Cd3Pb3STe5 (Pmmm, orthorhombic) by MACE-MPA-0 (machine-learned potential) → ΔEf -0.3 eV per atom
BaLaBiH8 (C2) by MACE-MPA-0 (machine-learned potential) → ΔEf -0.2 eV per atom
HgSe3Te3Zn5 (P3m1, trigonal) by PET-OMAD-S+D3(BJ) (machine-learned potential) → ΔEf -0.4 eV per atom
marcasite-type iron diselenide (Pnnm, orthorhombic) by PBE → ΔEf -0.4 eV per atom; vs lab value: formation enthalpy -109 kJ/mol (give or take 0.052, at 298 K)
MoO6W (Pmm2, orthorhombic) by LDA (remark: doubtful: it includes the strain energy of another functional's geometry) → ΔEf -2.4 eV per atom
AuIn2Sb3 (Imm2, orthorhombic) by r²SCAN → ΔEf -0.1 eV per atom
Bi2FeO6Ru (Pmm2, orthorhombic) by r²SCAN (remark: doubtful: it includes the strain energy of another functional's geometry) → ΔEf -1.2 eV per atom
Eu2Ga10Os2Ru (P4/mbm, tetragonal) by PBE+U → ΔEf -0.3 eV per atom
K2PtSi2 (P-3m1, trigonal) by r²SCAN → ΔEf -0.1 eV per atom
HgO2Zn (P3m1, trigonal) by r²SCAN (remark: doubtful: it includes the strain energy of another functional's geometry) → ΔEf -0.9 eV per atom
CdMg2SeTe2 (P3m1, trigonal) by PET-MAD-S 1.6 (machine-learned potential) → ΔEf -1.0 eV per atom
C2TaW (Pmm2, orthorhombic) by r²SCAN → ΔEf -0.2 eV per atom
In2ScN3 (Cmc21) by PET-OMAD-S+D3(BJ) (machine-learned potential) → ΔEf -0.7 eV per atom
CaLa2O6Ti (P2_1/c, monoclinic) by LDA → ΔEf -3.6 eV per atom
NbMoSe4, sheet by PBEsol → ΔEf -0.8 eV per atom
Pd5Ge2Si3 (C2/m) by MACE-MPA-0 (machine-learned potential) → ΔEf -0.4 eV per atom
BiO7RbV2 (Pmc2_1, orthorhombic) by PBE+U → ΔEf -2.2 eV per atom
Bi2In4SeTe8 (Cm, monoclinic) by r2SCAN+D3(BJ) → ΔEf -0.4 eV per atom
Al2As2Ga3P3 (R3m, rhombohedral) by AM05 → ΔEf -0.4 eV per atom
BInN2 (P3m1, trigonal) by optB88-vdW (remark: doubtful: it includes the strain energy of another functional's geometry) → ΔEf 0.5 eV per atom
FeMoNi2 (Pmmm, orthorhombic) by PBEsol → ΔEf 0.0 eV per atom
Hf2O9Pb3Sn (P4/mmm, tetragonal) by MACE-MPA-0 (machine-learned potential) → ΔEf -2.3 eV per atom
PdPtV6 (Pm-3, cubic) by PBEsol → ΔEf -0.3 eV per atom
AsBrCaZn (R3m, rhombohedral) by PBEsol → ΔEf -0.6 eV per atom
silver indium telluride (R-3m, rhombohedral) by SevenNet-l3i5 (machine-learned potential) → ΔEf -0.2 eV per atom; vs lab value: AgInTe2 (I-42d): formation enthalpy -115.1 kJ/mol (powder, 298 K, solid-state EMF at 420-489 K)
Mo3Se8W, 2D sheet by r²SCAN (remark: doubtful: it includes the strain energy of another functional's geometry) → ΔEf -0.6 eV per atom
MoS8W3 (Imm2, orthorhombic) by PBE (remark: doubtful: it includes the strain energy of another functional's geometry) → ΔEf -0.9 eV per atom
AgMg (R-3m, rhombohedral) by MACE-MPA-0 (machine-learned potential) → ΔEf -0.1 eV per atom; vs lab value: AgMg (Pm-3m): formation enthalpy -9.2 kcal/mol, or -0.199 eV/atom (298 K)
Si2TiV (P2_1/m, monoclinic) by PBEsol (remark: doubtful: it includes the strain energy of another functional's geometry) → ΔEf -0.6 eV per atom
BiSb3Te6, 2D sheet by PBE → ΔEf -0.1 eV per atom
Fe2Mo2NiSi4 (P3m1, trigonal) by MS2 (remark: doubtful: it includes the strain energy of another functional's geometry) → ΔEf 0.1 eV per atom
PbSi5C3Ge3 (P3m1) by PBEsol → ΔEf 0.1 eV per atom